Computed values

* delta2-MoN, under uniaxial strain of -1.2% in the [0001] direction: PBE computed band gap 0.00 eV; vs observed: unstrained MoN (phase not stated): band gap = 0 eV (a metal, no gap)
* rock-salt SrTe in Fm-3m, +3% biaxial strain in the (001) plane: PBE harmonic mean of the directional hole effective masses 0.366 m0, energy difference ΔE with respect to the unstrained lattice 15.60 meV per atom, average in-plane stress (σxx + σyy)/2 (tensile > 0) 2.044 GPa
* AlB2-type MgB₂ in P6/mmm: PBEsol lowest ω_opt(Γ) (< 0 if imaginary) 341.2 1/cm
* SnSTe in F-43m: LDA near-Fermi-level density of states (DOS, window half-width ≈ 0.4 eV) 0.369 states/eV per atom
* Hf₄AlGeC₂ in P6̄m2: AM05 volume per atom 15.8 Å³/atom
* CsNiRhF6 in Imma: PBE+U largest local spin magnetic moment μ_spin 1.830 μB
* MnAs2O6 in P-31m, -1.6% uniaxial strain along [11-20]: PBE magnetization M 0.56 μ_B/atom
* InP: PET-OMAD-S (machine-learned potential) volume per atom 25.4 Å³/atom; vs observed: volume = 25.27 Å³/atom (diffraction)
* Al₂GaP₂As in P3m1, +2% axial strain along [112̄0] at fixed cross-section: HSE06@PBE computed band gap 1.82 eV
* In5Ga3N8 in P-4: GFN1-xTB (tight binding) (remark: without LO-TO splitting) ω_max(Γ) 483 1/cm
* 2H-WSe2 in P63/mmc, +2% biaxial strain in the (0001) plane: r2SCAN+rVV10 lowest ω_opt(Γ) (< 0 if imaginary) 20.71 1/cm
* Si₇C₃ in R3m, +1.5% isotropic strain within the (0001) plane: MEAM (force field) volume per atom 14.4 Å³/atom
* Cs2AgInCl6 double perovskite in Fm-3m: PBEsol (remark: doubtful) harmonic mean of the directional hole effective masses 0.615 m0
* NaHF2 in R-3m: r2SCAN (remark: without LO-TO splitting) ω_max(Γ) 1444 1/cm; vs observed: highest zone-centre phonon = 1500 cm⁻¹ (A2u, HF2 asymmetric stretch, broad band, vibrational and neutron spectroscopy)
* Ba₂ZrPbO₆ in P4/mmm: r2SCAN computed direct band gap 1.323 eV
* PdCuSn₂ in P3̄m1: PBE (remark: without LO-TO splitting) ω_max(Γ) 203 1/cm
* BiSbSeTe₂, sheet: HSE06@PBE IP 5.30 eV
* PtReS₃Se in P3m1: PET-OMat-S (machine-learned potential) (remark: doubtful: it includes the strain energy of another functional's geometry) E_form -0.01 eV atom⁻¹
* Cd₆B₂C₃O₃ in Pmm2: LDA near-Fermi-level density of states (DOS, window half-width ≈ 0.4 eV) 0.185 states/eV per atom
* Co₃Ni₂Si₁₀ in R3̄m, -1.5% isotropic strain within the (112̄0) plane: GFN1-xTB (tight binding) volume per atom 13.9 Å³/atom
* Ti2RuNiSi2 in R-3m: PBEsol E_form -0.42 eV atom⁻¹
* InGa₃TeSe₃ in P3m1, at 6 GPa: r2SCAN+D4 volume per atom 23.8 Å³/atom
* SrPbRu₂O₆ in I4̄2m, -0.5% isotropic strain within the (001) plane: PBE unit-cell parameter a 5.541 Å, c lattice constant 8.108 Å, density 7.912 g cm⁻³, average nearest-neighbour interatomic distance 2.116 Å, minimum first-shell distance around Sr 2.566 Å, distance from Sr to its farthest first-shell neighbor 2.770 Å
* Se in Pm-3m: PBEsol density 6.066 g cm⁻³, average nearest-neighbour interatomic distance 2.786 Å, unit-cell parameter a 2.786 Å, mean distance d_avg of the 6 nearest atoms from the Se site 2.786 Å; vs observed: Se (hexagonal (metallic), P3121): density = 4.79 g/cm³